First-principles data

[HSE06@PBE] ordered Ga0.5Al0.5N (space group P3m1), -1.2% biaxial strain in the (0001) plane: calculated minimum vertical band gap = 4.268 eV
[r²SCAN] B2NAs (space group P-4m2), +1.5% uniaxial strain along [110] (remark: doubtful: the gap is so narrow that the bands may be crossed or inverted): calculated minimum vertical band gap = 0.086 eV
[PBE+SOC] α-NaFeO2-type NaInO2 (space group R-3m), on the lattice of CuInO2: calculated minimum vertical band gap = 1.409 eV [observed: unstrained NaInO2 (rhombohedral delafossite, R-3m): band gap 3.9 eV (powder, diffuse reflectance spectroscopy)]
[GW (G₀W₀@PBE)] GaBNP (space group P3m1), +3.6% biaxial strain in the (0001) plane: calculated minimum vertical band gap = 1.266 eV
[HSE06@PBE] ZnGeN2 (space group R-3m), -2.4% biaxial strain in the (0001) plane: calculated minimum vertical band gap = 2.459 eV [observed: unstrained ZnGeN2 (Pna21): band gap 3.2 eV]
[revPBE] rutile GeO2, -1.2% biaxial strain in the (001) plane: calculated minimum vertical band gap = 1.793 eV [observed: unstrained GeO2 (rutile, P42/mnm): band gap 4.68 eV (10 K, optical absorption)]
[GGA-PBEsol] ScInGaN3 (space group P3m1): calculated minimum vertical band gap = 1.748 eV
[HSE06@PBE] NaMgAs (space group P4/nmm), -1% biaxial strain in the (001) plane: calculated minimum vertical band gap = 1.779 eV
[HSEsol] ordered Mg0.5Zn0.5Se (space group R-3m), +2% biaxial strain in the (0001) plane: calculated minimum vertical band gap = 1.389 eV
[r²SCANh] Ga2AlBN4 (space group P-42m), +0.75% biaxial strain in the (001) plane: calculated minimum vertical band gap = 4.106 eV
[LDA] rock-salt PbTe: calculated minimum vertical band gap = 0.556 eV [observed: smallest direct gap 0.32 eV (rocksalt, 300 K, direct)]
[HSE] MgZn2O3 (space group I4/mmm): calculated minimum vertical band gap = 4.447 eV [observed: MgZn2O3 (alloy, P63mc): band gap 3.99 eV (film, optical transmission)]
[mBJ+SOC] ordered Ge0.5Si0.5C (space group P-4m2), -0.5% uniaxial strain along [001]: calculated minimum vertical band gap = 2.552 eV
[GGA-PBE] Ga2S3 (space group R-3c): calculated minimum vertical band gap = 0.390 eV [observed: Ga2S3 (α, monoclinic, Cc): optical gap 3.44 eV]
[HSE06@PBE] KTaO3 (space group Pm-3m), -3.6% biaxial strain in the (001) plane, other dimensions held: calculated minimum vertical band gap = 4.610 eV [observed: unstrained KTaO3 (Pm-3m): smallest direct gap 4.15 eV (295 K, spectroscopic ellipsometry)]
[HSE] MgHgS2 (space group P-4m2), -2% biaxial strain in the (001) plane: calculated minimum vertical band gap = 2.095 eV